DFT results

rigid-ion Morse (force field) predicts that CaO has a volume of 13.6 Å³/atom. Experimentally, it has a volume of 13.97 Å³/atom (293 K, diffraction).

r2SCAN+rVV10 gives SiC (space group P6_3/mmc) (external pressure of 2 GPa) a min. optical phonon freq. at Γ (imag. as negative) of 30.97 cm^-1.

PBE predicts that AlGaScN3 (space group I4mm) (uniaxial strain ∥ [110]: -3%) has an average transverse strain of 0.929 %.

PBE predicts that gamma′-Ni4N has an average DOS within approximately ±0.2 eV of the Fermi level of 1.580 states/eV per atom, a spin polarization near E_F of -61.64 % and a largest on-site spin moment of 0.710 Bohr magnetons.

PBEsol gives AuLiSb (space group P-43m) a formation energy from the elements of -0.22 eV per atom.

PBE predicts that Zr4HfN5 (space group R-3m) has a formation energy from the elements of -1.76 eV per atom.

PBE0@PBE predicts that AlB3N4 (space group Pm) (sheared by +5.4% between the [100] and [010] axes) has a calculated lowest direct bandgap of 5.711 eV.

PBEsol predicts that AlNiCoTi (space group P4mm) has a magnetic moment per atom of 0.13 Bohr magnetons per atom.

rev-vdW-DF2 gives Ga2NP (space group R-3m) a volume of 13.5 Å³/atom.

HSE06 gives GaVTe4 (space group P2/m) a calculated VBM–CBM gap of 0.00 eV.

PBE gives Sn2ScAuO6 (space group Pmm2) (external pressure of 7.5 GPa) a calculated VBM–CBM gap of 0.19 eV.

GFN1-xTB (tight binding) predicts that GeSi2N4 (space group R3m) (+2.4% uniaxial strain along [1-100]) (remark: doubtful) has a hole effective mass (harmonic mean over directions) of 2.963 m_0.